Computed values

Within LDA, the (001) surface of CdO [Fm-3m] (4.7 Å film) (remark: doubtful) is found to have a work function φ of 5.4 eV.
Experimentally, SnSe (Pnma) has a = 11.5, b = 4.15, c = 4.44 Å (orthorhombic GeS-type layered (gamma phase), ceramic, 300 K, Pnma setting, powder XRD, on the paper's own axes) and a density of 6.18 g/cm³ (orthorhombic). Within rev-vdW-DF2, alpha-SnSe [Pnma] is found to have a unit cell dimension a of 11.68 Å, a cell parameter along the b axis of 4.208 Å, a unit-cell edge length c of 4.434 Å, a ρ_calc of 6.027 g/cm³, an average nearest-neighbor distance of 2.778 Å and an average spacing between adjacent layers of 5.839 Å.
A neutral O vacancy (next to 1 Ge, 1 Si and 1 Sn) in SnGeSi2O8 [Cmm2] (24-atom cell, from the pure elements) was studied in PBEsol, where its formation energy E_f equals 4.5 eV.
Within LDA, ZnMg3S4 [P-43m] is found to have an E_f of -1.3 eV per atom.
Within r2SCAN, the (11-20) surface of SnSi2Ge3 [P3m1] (8.1 Å film, hydrogen-capped) is found to have an EA of 3.3 eV.
Within revTPSS, a neutral Zr vacancy in Ti3Zr2N5 [C2/m] (30-atom simulation cell, with respect to the elemental phases) (remark: doubtful: it includes the strain energy of another functional's geometry) is found to have a formation energy E_f of 3.4 eV.
Within LDA, a neutral O vacancy in quartz-type GeO2 (in the germanium-rich limit, using a cell of 27 atoms) (remark: doubtful: it includes the strain energy of another functional's geometry) is found to have a formation energy E_f of 0.8 eV.
Within HSE06, the (11-20) PdCs2C2 surface [P-3m1] (d_slab = 5.8 Å) is found to have a calculated lowest direct bandgap of 1.405 eV.